First-principles data

Task: estimate the PBE result for ZrFe6Ge6 [P6/mmm].
Answer: magnetic moment per atom 0.9 μB/atom

Q: What does r2SCAN give for HfRhGe [P-62m] (-2% uniaxial strain along [0001])?
A: The N(E) within ~0.2 eV of E$_F$ is 0.639 states/eV per atom, the ΔE vs. the undeformed cell is 2.536 meV per atom and the uniaxial stress σ (positive in tension) is -2.615 GPa.

Q: What does PBE give for the tungsten molybdenum oxide WMoO$_4$ [Cmmm, no. 65]?
A: The N(E$_F$) is 0.301 states/eV per atom, the G$_{VRH}$ is 144.1 GPa and the VRH Young's modulus is 367.8 GPa.

Q: What does PW91 give for the cesium titanium bromide CsTiBr$_3$ [P6$_3$/mmc, no. 194]?
A: The calculated energy band gap is 0.0 eV.

Q: What does PBE give for SrAu2 [P6/mmm] (-1% biaxial strain in the (0001) plane)?
A: The cell volume per atom is 26 Å³ per atom.
In the lab, unstrained SrAu2 (Imma) shows a volume of 24.15 Å³/atom (diffraction).

Q: What does r2SCAN give for Ba4PbHf5O15 [P4/mmm]?
A: The directional harmonic mean hole mass ⟨1/m$_h$*⟩⁻¹ is 1.749 m_0.

Task: estimate the PET-OMAD-S (machine-learned potential) result for vanadium digermanide [I4/mmm, no. 139] (under 3 GPa pressure).
Answer: cell volume per atom 14 Å³ per atom

Q: What does Stillinger-Weber (force field) give for 8H-zinc sulphide?
A: The cell volume per atom is 20 Å³ per atom.
Experiment gives ZnS (P63mc) a volume of 19.71 Å³/atom (8-layer polytype, diffraction).

Task: estimate the LDA result for wurtzite beryllium telluride ((0001) plane strained biaxially by -3.6%).
Answer: calculated minimum vertical band gap 2.663 eV
Experimentally, unstrained BeTe (F-43m) has a smallest direct gap of 4.1 eV (298 K).

Q: What does PBEsol give for Pb3HgS4 [R-3m]?
A: The lattice parameter a is 4.114 Å, the lattice constant c is 39.70 Å, the crystallographic density D$_x$ is 8.134 g/cm^3 and the average nearest-neighbor distance ⟨d$_{NN}$⟩ is 2.877 Å.

Q: What does rev-vdW-DF2 give for silicon carbide [P$\bar{6}$m2, no. 187] (initially WC-type)?
A: The cell volume per atom is 9 Å³ per atom.
In the lab, SiC (24-layer polytype, R3m) shows a volume of 10.37 Å³/atom (diffraction).

Task: estimate the GLLB-SC result for SnSi$_3$O$_8$ [Cmmm, no. 65] (+2.25% [010]/[001] shear strain).
Answer: directional harmonic mean hole mass ⟨1/m$_h$*⟩⁻¹ 1.720 m_0

Q: What does PET-OMat-S (machine-learned potential) give for Ga$_3$PAs$_2$ [Imm2, no. 44]?
A: The cell volume per atom is 23 Å³ per atom.

Q: What does PET-OMat-S (machine-learned potential) give for the magnesium zinc oxide Mg$_5$ZnO$_6$ [Cmmm, no. 65] ((001) plane strained biaxially by -1%)?
A: The cell volume per atom is 10 Å³ per atom.

Task: estimate the MACE-MPA-0+D3(BJ) (machine-learned potential) result for double perovskite Ba$_2$GdSbO$_6$.
Answer: polycrystalline P-wave velocity 5.696 km s⁻¹, polycrystalline transverse sound velocity 3.261 km s⁻¹ and Debye temperature (elastic) 433.2 K

Task: estimate the PET-OMat-S (machine-learned potential) result for TiNiGeV [Pmn2$_1$, no. 31].
Answer: bulk modulus B 146 GPa